We ran optB88-vdW on InAgClBr in Amm2 and found that its ΔH_f is -0.74 eV atom⁻¹. When In2Cu3ScO6 in C2/m ((001) plane strained biaxially by +1.2%) is calculated with MACE-MPA-0 (machine-learned potential), the strain energy E_s is 2.036 meV per atom and the average of the two in-plane principal stresses (tension taken as positive) is 1.902 GPa. When PdCoK2F6 in P4/mmm is calculated with WC, the average volume per atom is 14.3 Å³ per atom. We ran PBE+D3(BJ) on Al3As2Sb in I-4m2 (uniaxial strain ∥ [001]: -1.5%) (remark: doubtful) and found that its conduction-band effective mass is 0.16 m_0. When Mn2LaBaO6 in P4/mmm (ferromagnetic (001) planes stacked antiferromagnetically) is calculated with DFT (PBE), the DOS within ~0.2 eV of E_F is 0.103 states/eV per atom, the maximum local spin moment is 3.088 μ_B and the energy relative to the FM-initialized state is -3.09 meV per Mn atom. When ZrO2 (zirconium(IV) oxide) in P4_2/nmc (uniaxial strain ∥ [110]: +2%) is calculated with PET-MAD-S 1.6 (machine-learned potential), the average volume per atom is 11.5 Å³ per atom. Measurements on unstrained ZrO2 (P42/nmc) find a volume of 11.13 Å³/atom (diffraction). When YNiBi in F-43m (on the lattice of YPdBi) is calculated with vdW-DF2, the maximum local spin moment is 0.000 μ_B. When a sheet of In2SeS is calculated with WC (remark: doubtful), the ionization potential is 6.09 eV. When Al2GaCu2 in P3m1 is calculated with DFT (PBEsol), the ΔH_f is -0.14 eV atom⁻¹. We ran PET-OMat-S (machine-learned potential) on In (indium metal) in Fm-3m and found that its average volume per atom is 27.5 Å³ per atom. When In (I4/mmm) is measured, the volume is 25.49 Å³/atom (diffraction). We ran DFT (PBEsol) on ordered Cd0.5Hg0.5Te in P-4m2 ((100) biaxial strain, ε_∥ = +2%, ε_⊥ = 0) and found that its average nearest-neighbor distance ⟨d_NN⟩ is 2.851 Å, its minimum distance from Te to its nearest neighbors is 2.847 Å and its longest Te–neighbour distance in the first coordination sphere is 2.863 Å. When Ni6GeSi5 in Pmm2 ((001) plane strained biaxially by -2.4%) is calculated with DFT (PBEsol), the average volume per atom is 11.2 Å³ per atom. We ran PET-OMat-S (machine-learned potential) on ScInN2 in Pm (-1.5% uniaxial strain along [100]) and found that its average volume per atom is 12.2 Å³ per atom. When TiTa5C6 in C2/m is calculated with DFT (PBEsol), the DOS within ~0.4 eV of E_F is 0.310 states/eV per atom. We ran DFT (PBEsol) on LuTaO4 in P-4m2 and found that its lowest zone-center optical phonon frequency (negative if imaginary) is -144.8 cm-1, its orientationally averaged electronic relative permittivity ε_r,∞ is 5.831, its direction-averaged n(0) is 2.415 and its refractive index difference n_e − n_o is -0.279. In experiments on LuTaO4 (M'-type fergusonite, P2/a, P2/c), the electronic permittivity is 4.18 (ceramic, 300 K, infrared reflectivity fit). We ran DFT (PBEsol) on GaLi2 in Cmcm and found that its calculated energy band gap is 0.00 eV. When ordered GaAs0.5Sb0.5 in P-4m2 (cell parameters taken from In2AsSb) is calculated with r2SCAN+D3(BJ), the elastic constant C44 is 29.89 GPa, the Voigt-Reuss-Hill Poisson ratio ν_VRH is 0.031, the speed of sound (longitudinal, polycrystalline) is 3.580 km s⁻¹, the polycrystalline transverse sound velocity is 2.491 km s⁻¹ and the θ_D^el is 255.7 K. We ran DFT (PBEsol) on Al3Ag in Pm-3m and found that its elastic constant C44 is 13.87 GPa, its Voigt-Reuss-Hill Poisson ratio ν_VRH is 0.385, its speed of sound (longitudinal, polycrystalline) is 5.064 km s⁻¹, its polycrystalline transverse sound velocity is 2.188 km s⁻¹ and its θ_D^el is 289.4 K. We ran DFT (PBE) on Pb2Cs2Cl3Br3 in P-4m2 ((001) plane strained biaxially by +2%) and found that its out-of-plane strain normal to (001) is -0.611 %. We ran DFT-LDA on a nanosheet of ordered Ge0.5Sn0.5Se2 and found that its calculated energy band gap is 0.16 eV. When Nb2TaTiN4 in R-3m is calculated with MACE-MPA-0 (machine-learned potential), the bulk modulus is 314 GPa. We ran DFT-LDA on Nb2LiNaO6 in R3 and found that its orientationally averaged effective hole mass (harmonic average) is 2.774 m_0. We ran PBEsol+D3(BJ) on ordered Cd0.5Zn0.5S in P-4m2 (cell parameters taken from CdZnSe2) and found that its calculated energy band gap is 1.05 eV. When La4Y2O9 in C2/m (-1.5% biaxial strain in the (100) plane) is calculated with RPBE, the orientationally averaged effective hole mass (harmonic average) is 1.610 m_0.